DFT results

Hartree-Fock run on SnTaNbO6 (Cm) (remark: doubtful: it relaxed to a cell whose proportions differ from the given one's by over 8%; without LO-TO splitting) finished: highest-frequency Γ mode without LO–TO splitting = 1055 1/cm
optPBE-vdW run on Na3HgF6 (R3), at 8 GPa (remark: doubtful: the average over energy may be far from the value at the Fermi level itself, and can even change the other way) finished: near-Fermi-level density of states (DOS, window half-width ≈ 0.2 eV) = 0.987 states/eV per atom
r²SCAN run on MoRu3Si2 (P4/mmm) finished: lattice constant a = 2.872 Å, unit cell dimension c = 9.498 Å, volumetric mass density = 9.654 g/cc, average distance from each atom to its closest neighbor = 2.520 Å
PBEsol run on Ag2SiS3 (No. 9) finished: elastic Debye temperature θD = 233.8 K
rVV10 run on Sr2H4SeS3 (Cm) (remark: without LO-TO splitting) finished: highest-frequency Γ mode without LO–TO splitting = 2577 1/cm
PBEsol+DMFT run on NaNbOCl4 (No. 5) finished: long-time d-shell moment in the paramagnet (maximum over sites) = 0.000 μ_B, maximum short-time (τ = 0) d-shell moment = 1.467 μ_B
PBEsol run on CuAg3 (No. 187) finished: ρ(300 K) = 3.2 micro-ohm cm
HSE06 run on zircon-type LuVO4 (I41/amd), +1.2% uniaxial strain along [001] finished: calculated smallest valence-to-conduction band gap at the same k-point = 4.439 eV; vs observed: LuVO4 (I41/amd): optical gap 3.76 eV (at an unstated temperature, by optical absorption, on a single crystal)